Simulation summary

compound  space group  case  functional  remark  atomic volume [Å³ per atom]  observed
Sr2RuRhFe2Si4  C222  -  PBEsol  -  16.9  -
NiSn  P213  -  r²SCAN+SOC  -  16.1  NiSn (P63/mmc): volume 18.18 Å³/atom (diffraction)
Pt2Mo-type MoNi2  -  under biaxial strain of -4.5% in the (001) plane  HSE06  -  11.3  -
TlPbGaBr6  P3  -  PBEsol  -  32.2  -
Ta4ZrNbW2Co4  Amm2  +1.5% biaxial strain in the (001) plane  HSE06  -  15.3  -
KTlI2  R3m  -  SG4  -  43.1  -
strontium nitride chloride  R-3m  -  AM05  -  22.8  volume 22.81 Å³/atom (diffraction)
SbNbO4  Cmc21  -  HISS  -  13.7  SbNbO4 (Pna21): volume 13.47 Å³/atom (diffraction)
TiSnO4  I-4m2  -  AM05  -  13.0  -
Sr4ZnIn  P4/mmm  +1.2% [001] uniaxial strain  PBEsol  -  37.1  -
magnesium sulfate  Cmcm  -  r2SCAN  -  10.9  volume 10.96 Å³/atom (4 K, diffraction)
wurtzite cadmium telluride  -  -0.5% [0001] uniaxial strain  PBEsol  -  34.2  unstrained CdTe (F-43m): volume 34.01 Å³/atom (diffraction)
B4NPAs2  P-4m2  -  PET-OMAD-S (machine-learned potential)  -  11.0  -
As2Te5  Fdd2  -  r2SCAN  doubtful: it relaxed to a cell whose proportions differ from the given one's by over 8%  43.6  -
TaCr  Pm-3m  -  r2SCAN  -  14.6  -
Ni3SnN  Pm-3m  -3% biaxial strain in the (111) plane  MACE-MPA-0 (machine-learned potential)  -  11.7  -
GeTiO4  Cc  under biaxial strain of -1% in the (100) plane  SevenNet-0 (machine-learned potential)  -  21.3  -
YbAgRuSi2  F222  -  HSE06  -  17.3  -
ScZr2  I4/mmm  -  optB86b-vdW  -  22.8  -
Mn2RuC6P6  P-31m  -  r2SCAN  not the ground state  20.2  -
titanium trisulfide  P21/m  -  r²SCAN+D3(BJ)  -  18.4  volume 18.12 Å³/atom (293 K, diffraction)
GaAl2BN4  I-4  at a pressure of 8 GPa  MS1  -  9.1  -
chalcopyrite copper gallium sulfide  I-42d  -3% [110] uniaxial strain  PBEsol  -  18.0  unstrained CuGaS2 (I-42d): volume 18.72 Å³/atom (diffraction)
Ga6N2P2SbAs  P1  -  HSE06  -  18.4  -
CsCuC2  P4/mmm  -  PET-OMat-S (machine-learned potential)  -  28.8  -
Li2ClI  I-42d  under biaxial strain of +3% in the (001) plane  PET-OMat-S+D3(BJ) (machine-learned potential)  -  25.0  -
Ti3MoIr2  Cmmm  under biaxial strain of +0.5% in the (001) plane  HISS  -  14.8  -
Ca6ZrSe8  Fm-3m  -  r2SCAN  -  27.2  -
MgHfAg4  Cmmm  at a pressure of 6 GPa  HSE06  -  17.3  -
1T-titanium diselenide  P-3m1  +2.4% [11-20] uniaxial strain  LDA  -  20.0  unstrained TiSe2 (P-3m1): volume 21.80 Å³/atom (diffraction)
Al2PAs  P-4m2  -  PBEsol  -  21.6  -
MgVCl6  R-3  -  PBEsol  -  21.3  -